monoclinic Ag1 Cd3 Cl8 (C2/m, #12) by HSE06 with spin-orbit coupling where it matters (remark: without spin-orbit coupling) → electron effective mass m* 1.81 mₑ
tetragonal Cu1 Ge1 Zr4 (I422, #97) by GGA-PBEsol → ρel-ph (T = 300 K, lowest-resistivity direction) 55.23 micro-ohm cm, ratio of the largest to the smallest principal resistivity 1.78, Ziman resistivity ρe-ph at T = 77 K 13.22 micro-ohm cm, phonon-limited TCR at 300 K 0.356 % per K, electron mean free time in the Drude model at 300 K 6.5 fs, Drude plasma frequency ωp from PBEsol 3.10 eV
tetragonal Ba1 Te3 (P-42_1m, #113), wavelength: 980, thickness: 1500, diameter: 20, bias: 2, gap: HSE06, bands: hse06, hole mobility: 40 by a device simulation on DFT inputs (remark: with an input set by hand) → μp in the photodiode 40.0 cm² V⁻¹ s⁻¹
Sb2TeS2 (R3m) by HSE06+D3 → ΔEf -0.2 eV/atom
cubic Co1 Mn1 (Pm-3m, #221) by r2SCAN+DMFT at 600 K with a fixed double counting → thermoelectric power factor S²σ of the paramagnetic phase at 600 K from DMFT 3.6 μW/(cm K²), electronic contribution to the thermal conductivity of the paramagnetic phase at 600 K (DMFT) 13.7 W/(m·K)
triclinic K1 Li3 O4 Ti1 (P-1, #2) by r²SCAN → ΔEf -2.5 eV/atom
sodalite-type Ca4Al6O13 (321) surface by r²SCAN (remark: may be polar) → surface formation energy 1.5 J m⁻²
tetragonal Ni2 O6 Sr3 (I4/mmm, #139) by r²SCAN → ΔEf -2.2 eV/atom
rhombohedral Br6 Li2 Mo1 (R-3, #148) by r2SCAN+U+rVV10 → shear modulus of elasticity 10 GPa, Young's modulus 25 GPa
trigonal Bi2 O6 Sr1 (0001) surface (P-31m, #162) by r2SCAN+rVV10 (remark: perhaps lowered by a distortion) → surface formation energy 1.6 J m⁻²
Hg4CdSe5 (I-4m2) by HSE → calculated Eg^dir 0.09 eV, calculated density 7.40 g/cc, energy above the convex hull of competing phases 2 meV/atom
tetragonal In4 Sb1 Te3 (I4/mmm, #139) by r2SCAN+rVV10 → plasma frequency anisotropy ωp,mid/ωp,max along the principal axes 1, planar-surface αs 41 %, Q_LSP (−ε′/ε″) at 300 nm 0.69
SnS2 (Fd-3m) by Boltzmann equation in r2SCAN → relative coherence contribution to the lattice thermal conductivity at 300 K (BTE, r2SCAN) 5.00 %, ratio of largest to smallest principal lattice thermal conductivity at 300 K from the phonon Boltzmann equation at the r²SCAN level 1.00, lattice thermal conductivity along the least conductive direction at 300 K (BTE, r2SCAN) 6.50 W/(m·K), mean relative phonon linewidth at 300 K (r2SCAN) 1.9 %, directionally averaged lattice contribution to the thermal conductivity at 300 K (DFT, r2SCAN) 6.5 W/(m·K); vs experimental value: SnS2 (P-3m1): thermal conductivity = 3.45 W/(m K) (nanostructure, 16 nm, in the basal plane, 295 K, microfabricated thermoelectric measurement platform)
Li3VSe4 (P-43m) by evGW0 from r2SCAN → Eg^dir (evGW₀) 4.06 eV
rhombohedral Gd1 La1 O2 (R-3m, #166) by r²SCAN → largest local moment 6.86 μB, saturation magnetic polarisation Js 0.00 T, absolute spin polarisation at the Fermi level 0.00 %, energy by which FM order is favored over the best competing order -8 meV per magnetic atom
monoclinic Ga4 S2 Se3 (C2/m, #12) by a calculation of the electrons' pair interaction (RPA screening on LDA's bands) → Coulomb parameter μ 0.16
hexagonal Bi2 Os1 Sc6 (10-10) surface (P-62m, #189) by r²SCAN → surface formation energy 0.9 J m⁻²
tetragonal Bi2 I1 La1 O4 (P4/mmm, #123) by HSE → volume 20 Å3/atom; vs experimental value: volume = 19.32 Å³/atom (diffraction)
Mg2CdZn2Se5 (Cmc21) by r2SCAN+rVV10 → B0 57 GPa
chalcopyrite BeGeP2 by TASK → calculated difference between the minimum direct gap and the fundamental gap with the TASK functional 0.51 eV
hexagonal Be1 Cu4 Nd1 (P-6m2, #187) by isotropic Eliashberg theory in r2SCAN → r2SCAN-based isotropic Migdal–Eliashberg critical temperature corrected for spin-orbit interaction where applicable 1.8 K
SiTe (Cmc21) by r2SCAN+D4 → B0 26 GPa
hexagonal Co3 Ge1 Nb2 (P6_3/mmc, #194) by r²SCAN → volume 14 Å3/atom
orthorhombic Fe6 Ga6 Hf1 (Immm, #71) by r²SCAN → volume 14 Å3/atom